First-principles data

Cd4 P3 Tl1 in P4/mmm, No. 123, temperature: 300 by PET-OMAD, anharmonic (SCPH), at 300 K (on a structure that the potential relaxed and DFT didn't) → equilibrium volume at 300 K (SCPH, MLIP) 23.59 A^3/atom
Al1 F6 Sc1 in R3̄, No. 148 by r2SCAN → calculated density 2.97 g cm⁻³, decomposition energy (negative if stable) -5 meV per atom, atomization energy per atom 5.68 eV per atom
Ca5 Sn3 in I4/mcm, No. 140 by r2SCAN → current spin polarisation (positive for majority spin) 0.0 %, smallest principal plasma frequency 0.92 eV, maximum plasma frequency over all directions 0.95 eV, electron mean free path–resistivity product λρ_0 144.8 10⁻¹⁶ Ω m², ρ_0λ along the optimal transport axis 120.7 10⁻¹⁶ Ω m², worst-axis ρλ product 160.9 10⁻¹⁶ Ω m²
Ir1 P1 Th1 in P3m1, No. 156 by linear response in PBEsol → total EPC strength 0.50
Cl1 F6 Ge1 K3 in P4/mbm, No. 127 by r2SCAN → volume 17.5 A^3/atom
Ba1 Br6 La1 Rb1 in P6̄, No. 174, non-spin-polarized by r2SCAN+rVV10 → calculated density 4.88 g cm⁻³, atomization energy per atom 4.14 eV per atom
ThAuSi in P-6m2 by r2SCAN → volume 22.3 A^3/atom [observed: volume 21.81 Å³/atom (diffraction)]
Cd1 Ge1 Na2 S4 in I4̄, No. 82 by r2SCAN+rVV10 → net magnetization 0.00 μB per atom
Sc(CO3)F in Pmma by HSE06 (remark: without LO-TO splitting) → highest-frequency Γ mode without LO–TO splitting 1655 cm⁻¹
NaGeBr3 in R3c by r2SCAN+rVV10 → bulk modulus K 18 GPa
I1 Mg2 Sb1 in I4̄2d, No. 122 by PBEsol → formation enthalpy -0.48 eV per atom
SrCd2Ge2 in I4/mmm by PBEsol → electrical resistivity at 300 K 47.5 micro-ohm cm
Sc2BiAs in R-3m by phonons alone in r2SCAN, at 300 K → mean free path of conduction electrons at 300 K with the r2SCAN meta-GGA 18.7 nm
Bi1 I1 Po1 in P3̄m1, No. 164 by HSE06 → calculated band gap 1.00 eV
I1 In1 Li1 in I4/mmm, No. 139 by r2SCAN → formation enthalpy -0.83 eV per atom
Ca1 F1 H1 O1 in Pnma, No. 62 by r2SCAN → calculated density 2.48 g cm⁻³, decomposition energy (negative if stable) 21 meV per atom, atomization energy per atom 4.87 eV per atom